Computed values

LDA gives a free-standing 2D crystal of Co2Cl3Br3 a softest optical mode frequency at q = 0 (negative if unstable) of 91.32 cm^-1.
PBEsol predicts that ZnMgO2 (P3m1, trigonal) has a total energy with respect to the C2/m structure of 5.95 meV/atom.
PBE+D3(BJ) gives In2SeS (P-6m2, hexagonal) (P-6m2-type order, 0% pairs of dissimilar atoms) an energy relative to the P-6m2 ordering with 33% unlike pairs of -0.753 meV/atom.
PBE+U predicts that AlCrCd4O7 (P63/mmc, hexagonal) has a largest single-site spin moment (m_max) of 3.090 μ_B.
MACE-MPA-0 (machine-learned potential) predicts that cassiterite (SnO2) (+1.6% isotropic strain within the (001) plane) has a mean atomic volume of 12.8 Å^3/atom. Experiment gives unstrained SnO2 (P42/mnm) a volume of 11.92 Å³/atom (diffraction).
rev-vdW-DF2 gives MgGeO2 (P4mm) a softest optical mode frequency at q = 0 (negative if unstable) of 63.53 cm^-1.
PET-MAD-S 1.6 (machine-learned potential) gives ZrOS (P213) (+1.5% uniaxial strain along [111], other dimensions held) a total energy per atom referenced to zero strain of 2.288 meV/atom and a σ_uniaxial (tensile > 0) of 3.097 GPa.
MS2 gives MoNbGe2Si2 (F222, orthorhombic) a DOS within ~0.2 eV of EF of 0.443 states/eV per atom.
PBE predicts that Cu3AgO2 (Cmce, orthorhombic) has a hole effective mass (harmonic mean over directions) of 0.469 m_e.
LDA gives vacancy-ordered double perovskite PtCs2I6 (+0.8% isotropic strain within the (111) plane) a mean atomic volume of 36.1 Å^3/atom. Experiment gives unstrained PtCs2I6 (Fm-3m) a volume of 40.73 Å³/atom (diffraction).
PBEsol gives Zn2PdPt (Pmmm, orthorhombic) (-1% isotropic strain within the (001) plane) a unit cell dimension a of 2.817 angstrom, a cell length b of 3.386 angstrom, a unit-cell edge length c of 5.749 angstrom, a mass per unit volume of 13.09 g cm⁻³, an average nearest-neighbor distance ⟨dNN⟩ of 2.629 angstrom and a distance from platinum to the closest atom in its first coordination shell of 2.632 angstrom.
PET-OMAD-S (machine-learned potential) predicts that ZnMg4O5 (I4/m, tetragonal) (-1% isotropic strain within the (001) plane) has a total energy per atom referenced to zero strain of 1.916 meV/atom and an average in-plane stress (σxx + σyy)/2 (tensile > 0) of -3.325 GPa.
PBE predicts that pre-perovskite TiPbO3 (I4/m, tetragonal) (-1.5% isotropic strain within the (110) plane) has a me* of 1.15 m_e.
PBEsol gives rhombohedral YOF (ε_biax = +2.4% in the (0001) plane, all other strains zero) a me* of 1.34 m_e.
PBEsol predicts that PtCoTi2Si2 (P21/m, monoclinic) (uniaxially strained by +3.6% along [100]) has a unit cell dimension a of 6.408 angstrom, a cell length b of 3.662 angstrom, a unit-cell edge length c of 7.047 angstrom, a mass per unit volume of 8.152 g cm⁻³, an average nearest-neighbor distance ⟨dNN⟩ of 2.387 angstrom and a distance from silicon to the closest atom in its first coordination shell of 2.232 angstrom.
PBE predicts that Cs4SnPI3 (P-6m2) (+0.5% uniaxial strain along [0001]) has a unit cell dimension a of 11.01 angstrom, a unit-cell edge length c of 5.023 angstrom, a mass per unit volume of 3.345 g cm⁻³, an average nearest-neighbor distance ⟨dNN⟩ of 3.499 angstrom, a distance from cesium to the closest atom in its first coordination shell of 3.546 angstrom and a distance from Cs to its farthest first-shell neighbor of 4.345 angstrom.
PBEsol+D3(BJ) predicts that 2H-PbI2 (ε_biax = -3.6% in the (0001) plane, all other strains zero) has a me* of 0.25 m_e.
r2SCAN gives rock-salt GeC an elastic stiffness c44 of 160.8 GPa, a polycrystalline Poisson's ratio ν (Hill average) of 0.222, a polycrystalline longitudinal elastic wave velocity vl of 7.199 km/s, a S-wave velocity of the polycrystalline material of 4.303 km/s and a Debye temperature from elastic constants of 652.5 K.
PBE gives CuAl2 (P-3m1, trigonal) (uniaxially strained by +1.5% along [1-100]) a DOS within ~0.2 eV of EF of 0.242 states/eV per atom and a ⟨vF⟩ of 9.970 10⁵ m/s.
PBE gives Mg2CdZn2O5 (R3m) (R3m order with 30% unlike pairs) a hole effective mass (harmonic mean over directions) of 0.808 m_e and an energy relative to the R3m ordering with 40% unlike pairs of -1.219 meV/atom.
PET-OMat-S (machine-learned potential) gives Ru3LaBa2O9 (P-3m1, trigonal) a softest optical mode frequency at q = 0 (negative if unstable) of -174.6 cm^-1.
PBE+D3(BJ) predicts that SnInK (F-43m, cubic) has a mean atomic volume of 32.9 Å^3/atom.
PBE gives GaSb3N4 (P-43m) a DOS within ~0.2 eV of EF of 0.433 states/eV per atom.
MACE-MPA-0+D3(BJ) (machine-learned potential) gives K3Cl2I (P-6m2, hexagonal) a mean atomic volume of 34.8 Å^3/atom.
GFN1-xTB (tight binding) predicts that Ni3IrSi4 (Pm, monoclinic) (+0.75% isotropic strain within the (010) plane) (remark: doubtful: it relaxed to a cell whose proportions differ from the given one's by over 8%) has a mean atomic volume of 14.3 Å^3/atom.
LDA gives Cs (Im-3m, cubic) a DOS within ~0.2 eV of EF of 0.975 states/eV per atom and a ⟨vF⟩ of 6.202 10⁵ m/s.
HSE06@PBE predicts that Zr3HfSe8 (I-42m, tetragonal) has a theoretical bandgap energy of 1.45 eV.
PBE0@PBE gives cubic BaZrO3 (Pm-3m) (+2.4% uniaxial strain along [001]) a theoretical minimum direct band gap of 5.922 eV. Measurements on unstrained BaZrO3 (cubic perovskite, Pm-3m) find a smallest direct gap of 4.86 eV (UV-visible transmittance).
PBE predicts that Al2PAs (P3m1, trigonal) (+3.6% isotropic strain within the (0001) plane) (remark: doubtful) has an average ε∞ of 9.074.
r2SCAN predicts that SiWO5 (Pmmm, orthorhombic) (under 8 GPa pressure) has a mean atomic volume of 11.2 Å^3/atom.
PBEsol gives IrPtGeSi (Pmn21, orthorhombic) (uniaxially strained by -1% along [010]) a unit cell dimension a of 3.612 angstrom, a cell length b of 5.446 angstrom, a unit-cell edge length c of 6.113 angstrom, a mass per unit volume of 13.48 g cm⁻³, an average nearest-neighbor distance ⟨dNN⟩ of 2.436 angstrom and a distance from platinum to the closest atom in its first coordination shell of 2.447 angstrom.
PBE gives Zn2CdTe3 (P3m1, trigonal) (under 2 GPa pressure) a mean atomic volume of 30.3 Å^3/atom.